crystal  symmetry  case  method  mean atomic volume [Å^3/atom]  experiment
B11 CuTi  -  -  PBEsol  13.8  volume 14.22 Å³/atom (diffraction)
δ′-Al3Li  Pm-3m  -  PBEsol  16.0  -
Pt  Fm-3m  -  PBE  15.6  volume 15.09 Å³/atom (diffraction)
ordered Ga0.5Al0.5N  R-3m  -  LDA  8.7  -
rock-salt TiC  Fm-3m  -  AM05  9.9  volume 10.13 Å³/atom (diffraction)
L10 NiCu  P4/mmm  -  PBE  11.3  -
ScInN2  P4/mmm  -  PET-OMAD-S (machine-learned potential)  11.9  -
rock-salt CaO  Fm-3m  +3% uniaxial strain along [001]  PBE  14.5  unstrained CaO (Fm-3m): volume 13.95 Å³/atom (298 K, diffraction)
δ-AuSn  P63/mmc  +1.6% biaxial strain in the (11-20) plane  PW91  24.2  unstrained AuSn (P63/mmc): volume 22.35 Å³/atom (diffraction)
Al5Pt  P4/mmm  -  r2SCAN  15.5  -
zinc-blende CdTe  F-43m  -  LDA  32.6  volume 34.01 Å³/atom (diffraction)
CuLuS2  P3m1  -  PET-MAD-S 1.6 (machine-learned potential)  19.4  CuLuS2 (Pnma): volume 20.06 Å³/atom (diffraction)
O3-RhNaO2  R-3m  (11-20) biaxial strain, ε = +2%  PBE  11.6  unstrained RhNaO2 (R-3m): volume 10.75 Å³/atom (diffraction)
YNaCs2Cl6  Fm-3m  -  LDA  28.0  volume 30.97 Å³/atom (diffraction)
B2 AlNi  Pm-3m  pressure: 2.5 GPa  PET-OMAD-S (machine-learned potential)  11.6  AlNi (Pm-3m) at ambient pressure: volume 11.96 Å³/atom (diffraction)
cubic TiH2  -  (001) biaxial strain, ε = +2%  PBE  7.2  unstrained TiH2 (Fm-3m): volume 7.42 Å³/atom (diffraction)
Al5TaTi2  P4/mmm  -  PBEsol  15.8  -
Pd  Fm-3m  at 6 GPa  AM05  14.2  Pd (Fm-3m) at ambient pressure: volume 14.75 Å³/atom (diffraction)
B2 ScAg  Pm-3m  +2% uniaxial strain along [001]  PBEsol  19.4  unstrained ScAg (Pm-3m): volume 19.86 Å³/atom (diffraction)
Cu3Au-type PtCu3  -  -  PET-OMAD-S (machine-learned potential)  12.3  -
ordered Hf0.25Zr0.75NiSn  P-43m  -  LDA  18.1  -
NaN3  R-3m  started as R-3m  vdW-DF-C09  14.3  -
GaN  -  -  Tersoff (force field)  11.4  volume 11.52 Å³/atom (diffraction)
Ir  -  (001) biaxial strain, ε = -1.5%  PBE  14.2  unstrained Ir (Fm-3m): volume 14.15 Å³/atom (diffraction)